DFT results

* B3 beryllium sulfide, +3% biaxial strain in the (001) plane, other dimensions held: r2SCAN (remark: without LO-TO splitting) top optical phonon 513 cm⁻¹
* InAu2Sb (Pm): MACE-MPA-0 (machine-learned potential) (remark: without LO-TO splitting) top optical phonon 125 cm⁻¹
* Sn2AsSe (R-3m), on the lattice of Sn2AsTe: PBEsol (remark: without LO-TO splitting) top optical phonon 129 cm⁻¹
* palladium diantimonide (PdSb2) (Pnnm), +1.2% uniaxial strain along [010]: PBEsol (remark: without LO-TO splitting) top optical phonon 202 cm⁻¹
* RbLiHgF6 (P312): r2SCAN (remark: without LO-TO splitting) top optical phonon 463 cm⁻¹
* Pb3SSe2 (C2/m): PET-OMat-S (machine-learned potential) (remark: without LO-TO splitting) top optical phonon 193 cm⁻¹
* ZnCo2Ga (Fm-3m): PBEsol (remark: without LO-TO splitting) top optical phonon 265 cm⁻¹
* Mg2BeHgS4 (R3m): PET-OMat-S (machine-learned potential) (remark: without LO-TO splitting) top optical phonon 610 cm⁻¹
* Re4S3Se5 (P3m1), on the lattice of W4S3Se5: rVV10 (remark: without LO-TO splitting) top optical phonon 346 cm⁻¹
* aluminum monoxycarbide (Al2CO) (R-3m), +1% biaxial strain in the (11-20) plane: r2SCAN (remark: without LO-TO splitting) top optical phonon 768 cm⁻¹
* Ti6PdPt (Pm-3): PBEsol (remark: without LO-TO splitting) top optical phonon 300 cm⁻¹
* AuInS2 (P-4m2): PET-OMat-S (machine-learned potential) (remark: without LO-TO splitting) top optical phonon 271 cm⁻¹
* trinickel silicide (Ni3Si) (Pm-3m): HSE06 (remark: without LO-TO splitting) top optical phonon 333 cm⁻¹
* SnGeS4 (I-4), +3% biaxial strain in the (100) plane: PET-OMAD-S (machine-learned potential) (remark: without LO-TO splitting) top optical phonon 378 cm⁻¹
* B2NP (P3m1): HSEsol (remark: without LO-TO splitting) top optical phonon 1025 cm⁻¹
* HfTi2C2 (R-3m): PBEsol (remark: without LO-TO splitting) top optical phonon 613 cm⁻¹
* Au2CdSnSeSTe2 (Cm): PBEsol (remark: without LO-TO splitting) top optical phonon 271 cm⁻¹
* Ca3SSe2 (P-3m1): MACE-MPA-0+D3(BJ) (machine-learned potential) (remark: without LO-TO splitting) top optical phonon 284 cm⁻¹
* CuAu-ordered InGaSb2 (P-4m2): r2SCAN (remark: without LO-TO splitting) top optical phonon 205 cm⁻¹
* InGaAl2P2Sb2 (P2), -1.2% biaxial strain in the (001) plane: r2SCAN (remark: without LO-TO splitting) top optical phonon 385 cm⁻¹
* chalcopyrite silver aluminum sulfide (I-42d): PET-OMAD-S (machine-learned potential) (remark: without LO-TO splitting) top optical phonon 433 cm⁻¹
* AgZn2InSe4 (I-42m), -1.5% biaxial strain in the (001) plane: r2SCAN (remark: without LO-TO splitting) top optical phonon 224 cm⁻¹
* δ-AuSn, +0.5% uniaxial strain along [0001]: HSE12 (remark: without LO-TO splitting) top optical phonon 152 cm⁻¹
* TiPtNiZn (I-4m2), -2.25% uniaxial strain along [100]: SevenNet-0 (machine-learned potential) (remark: without LO-TO splitting) top optical phonon 185 cm⁻¹
* silver cadmium iodide (Ag2CdI4) (P-42m): GFN1-xTB (tight binding) (remark: without LO-TO splitting) top optical phonon 153 cm⁻¹
* HfTiSe4 (P2/m), +2% biaxial strain in the (100) plane: rVV10 (remark: without LO-TO splitting) top optical phonon 241 cm⁻¹
* carbon disulfide (CS2) (R-3c): PET-OMAD-S+D3(BJ) (machine-learned potential) (remark: without LO-TO splitting) top optical phonon 1562 cm⁻¹ [experiment: CS2 (Cmce): highest zone-centre phonon 1530 cm⁻¹ (ATR infrared)]
* TiCoSi (P63mc): PET-OMat-S (machine-learned potential) (remark: without LO-TO splitting) top optical phonon 378 cm⁻¹
* germanium disulfide (GeS2) (I-42d): PET-OMat-S (machine-learned potential) (remark: without LO-TO splitting) top optical phonon 383 cm⁻¹
* PtSSe (P3m1), at 2 GPa: r2SCAN+D3(BJ) (remark: without LO-TO splitting) top optical phonon 332 cm⁻¹
* PoGa2S4 (I4/m): PBEsol (remark: without LO-TO splitting) top optical phonon 393 cm⁻¹
* Heusler MnCo2Ge, +1.6% uniaxial strain along [111], other dimensions held: HSE06 (remark: without LO-TO splitting) top optical phonon 277 cm⁻¹